DFT results

CaZrO3 in R3c, no. 161 by PET-OMAD-S (machine-learned potential) => stiffness matrix element C44 73.94 GPa, Voigt-Reuss-Hill Poisson ratio ν_VRH 0.289, polycrystalline longitudinal sound velocity 7.276 km/s, transverse wave speed cT in a polycrystalline solid 3.960 km/s, Debye temperature ΘD from the average sound velocity 558.9 K
Al3NAs2 in I-4m2, no. 119, at 16 GPa by HSEsol => computed minimum direct band gap 1.488 eV
Ag2SnSe3 in Imm2, no. 44 by DFT-LDA => enthalpy of formation -0.16 eV per atom
FeSc3N in Pm-3m, no. 221 by WC (remark: doubtful) => magnetic moment per atom 0.23 μB per atom
SrMg2PtGe in I4mm, no. 107 by SG4 => density of states within about 0.2 eV of the Fermi energy 0.459 states/eV per atom
ScAgSn2 in P4/mmm, no. 123 by HSE => computed band gap 0.00 eV
Mg3Y in Pm-3m, no. 221 by HSEsol => average volume per atom 25.0 Å3/atom
LaCuGa3 in Fmm2, no. 42 by SG4 => computed band gap 0.00 eV [measured: LaCuGa3 (I4mm): band gap 0 eV (a metal, no gap)]
CaCuPtSi2 in I-4m2 by HSE12 => lowest ω_opt(Γ) (< 0 if imaginary) 94.79 cm^-1
IO2F in Cc, no. 9, +3% biaxial strain in the (010) plane by r2SCAN+D3(BJ) (remark: doubtful: it relaxed to a cell whose proportions differ from the given one's by over 8%) => average volume per atom 16.1 Å3/atom
NaMoCl6 in R-3, no. 148, +3% uniaxial strain along [0001] by OFR2 => density of states within about 0.2 eV of the Fermi energy 0.652 states/eV per atom, spin polarization P close to the Fermi level 99.99 %, maximum local spin moment 0.892 Bohr magnetons, strain energy Es 0.782 meV/atom, uniaxial normal stress (compression negative) 0.680 GPa
Au2AgCoIn2 in C2, no. 5 by PBEsol+DMFT (remark: not the ground state) => highest long-lived on-site d-electron moment in the paramagnetic (PM) phase 1.115 Bohr magnetons, instantaneous d-shell moment (maximum over sites) 1.668 Bohr magnetons, quasiparticle mass enhancement 1/Z 2.598
Sr3Sc2Cu2O5S2 in I4/mmm by r²SCAN => average volume per atom 15.3 Å3/atom [measured: volume 15.42 Å³/atom (diffraction)]
CuAlS2 in P63/mmc, no. 194, +2.4% uniaxial strain along [11-20], other dimensions held by GAM => computed minimum direct band gap 2.018 eV [measured: unstrained CuAlS2 (I-42d): band gap 3.6 eV (direct)]
HfRu2Si2 in I4/mmm, no. 139, on the lattice of HfNi2Si2 by DFT-LDA => density of states within about 0.2 eV of the Fermi energy 0.627 states/eV per atom
SrZnGeS4 in I-4, no. 82 by r²SCAN => static dielectric constant 9.2